{"compound": "Ga2Ba2O5", "space_group": "Imma", "method": "GGA-PBEsol", "volume [A^3/atom]": 14.3}
{"compound": "Ti2ReS2Se4", "space_group": "P3m1", "method": "r²SCAN+rVV10", "volume [A^3/atom]": 21.5}
{"compound": "Mo4W2Nb", "space_group": "C2/m", "system": "at 4 gigapascals", "method": "r²SCAN", "volume [A^3/atom]": 15.8}
{"compound": "SnNi7", "space_group": "P-6m2", "method": "GGA-PBEsol", "volume [A^3/atom]": 11.5}
{"compound": "Li2Au2La", "space_group": "I4/mmm", "system": "under biaxial strain of -1.6% in the (001) plane", "method": "r²SCAN", "volume [A^3/atom]": 20.9}
{"compound": "LaCoRhPt3", "space_group": "Imma", "method": "r²SCAN", "remark": "not the ground state", "volume [A^3/atom]": 17.9}
{"compound": "Ni6Pd", "space_group": "R-3m", "method": "EAM (force field)", "volume [A^3/atom]": 11.6}
{"compound": "MnRbTe2", "space_group": "I-4m2", "method": "SCAN+rVV10", "volume [A^3/atom]": 34.3}
{"compound": "ZrO3", "space_group": "Cmcm", "system": "at 4.5 gigapascals", "method": "r²SCAN+D3(BJ)", "volume [A^3/atom]": 11.2}
{"compound": "Ca4Sb2S", "space_group": "I-42d", "system": "under biaxial strain of +0.5% in the (001) plane", "method": "GGA-PBEsol", "volume [A^3/atom]": 27.6}
{"compound": "In2Ca6O", "space_group": "Fm-3m", "system": "under biaxial strain of +2% in the (110) plane", "method": "r²SCAN", "volume [A^3/atom]": 28.2}
{"compound": "Ruddlesden-Popper strontium orthotitanate", "system": "under biaxial strain of +1.5% in the (001) plane", "method": "GGA-PBEsol", "volume [A^3/atom]": 13.7, "measured": "unstrained Sr2TiO4 (I4/mmm): volume = 13.58 Å³/atom (diffraction)"}